Sr2Ir(OH)8 (P21/c): calculated and measured properties

Volume
- calculated, r2SCAN: 9.5 Å³/atom
- measured: 9.55 Å³/atom (296 K, diffraction)